First-principles data

crystal	space group	system	measured	method	remark	volume [Å³ per atom]
Zn₅HgSe₆	Pm, monoclinic	+1% (001) biaxial strain	-	Stillinger-Weber (force field)	-	23.9
PbSiGe2	P3m1	-	-	DFT (PBEsol)	-	26.1
C₂Si	P3m1, trigonal	-2.4% (0001) biaxial strain	-	DFT (PBE)	-	8.6
L12 Ir₃Ta	-	-	volume 14.70 Å³/atom (diffraction)	DFT (r2SCAN)	-	14.9
GeSiCSn	P3m1	-	-	PET-MAD-S 1.6 (machine-learned potential)	-	18.5
AlGaInP₃	P3m1, trigonal	-	-	DFT (PBEsol)	-	21.9
spinel ZnCr2S4	Fd-3m	-0.8% biaxial strain in the (001) plane	unstrained ZnCr2S4 (Fd-3m): volume 17.72 Å³/atom (diffraction)	CHGNet 0.3.0 (machine-learned potential)	-	17.9
ordered Si₀.₃₇₅Ge₀.₆₂₅	Pmm2, orthorhombic	-0.75% (100) biaxial strain	-	DFT (r2SCAN)	-	21.4
Ga₂RhRu	Fm3̄m, cubic	-	-	MS2	-	13.4
Cu₃AgO₈	Amm2, orthorhombic	-	-	MACE-MPA-0 (machine-learned potential)	doubtful: it relaxed to a cell whose proportions differ from the given one's by over 8%	13.1
CoRuAl	F-43m	-	-	SevenNet-l3i5 (machine-learned potential)	-	15.5
ordered TiSnS₃.₅Se₀.₅	P3m1, trigonal	-	-	rev-vdW-DF2	-	21.4
In₆As₃SbP₂	P31m, trigonal	-	-	DFT (PBEsol)	-	28.1
BiPO4	Cmcm	at 3 GPa	BiPO4 (P21/m) at ambient pressure: volume 13.44 Å³/atom (diffraction)	PET-OMAD-S (machine-learned potential)	-	12.9
ordered Ge₀.₅Si₀.₅SSe	C2, monoclinic	C2-type order, 50% pairs of dissimilar atoms	-	PET-OMAD-S (machine-learned potential)	-	24.5
Cr2MoO9	P4/mmm	-	-	DFT (PBEsol)	-	12.3